{"compound": "BaTiNi2Sb2", "space_group": "R3m", "system": "-2% uniaxial strain along [0001]", "method": "MACE-MPA-0 (machine-learned potential)", "volume [Å³/atom]": 22.8}
{"compound": "tetragonal Ge1 Sb2 Se4", "space_group": "I-4m2, #119", "method": "rev-vdW-DF2", "volume [Å³/atom]": 26.2}
{"compound": "trigonal Sn2 Te3 Zn1", "space_group": "P-3m1, #164", "method": "PET-MAD-S 1.6 (machine-learned potential)", "volume [Å³/atom]": 29.1}
{"compound": "cubic Ba1 Ca1 Hf2 O6", "space_group": "Fm-3m, #225", "method": "MACE-MPA-0 (machine-learned potential)", "volume [Å³/atom]": 14.3}
{"compound": "orthorhombic Co1 Ni4 Si10", "space_group": "Immm, #71", "system": "-1% biaxial strain in the (010) plane", "method": "PET-OMat-S (machine-learned potential)", "volume [Å³/atom]": 13.0}
{"compound": "hP12-WB2", "space_group": "P63/mmc", "method": "DFT (PBEsol)", "volume [Å³/atom]": 9.1, "observed": "volume 8.91 Å³/atom (diffraction)"}
{"compound": "tetragonal La2CoO4", "space_group": "I4/mmm", "system": "spins alternating (001) planes", "method": "DFT (PBE)", "volume [Å³/atom]": 13.4, "observed": "La2CoO4 (Cmce): volume 13.50 Å³/atom (diffraction)"}
{"compound": "La2S2Te", "space_group": "I4/mmm", "system": "at 2 GPa", "method": "PBE+D3", "volume [Å³/atom]": 28.4}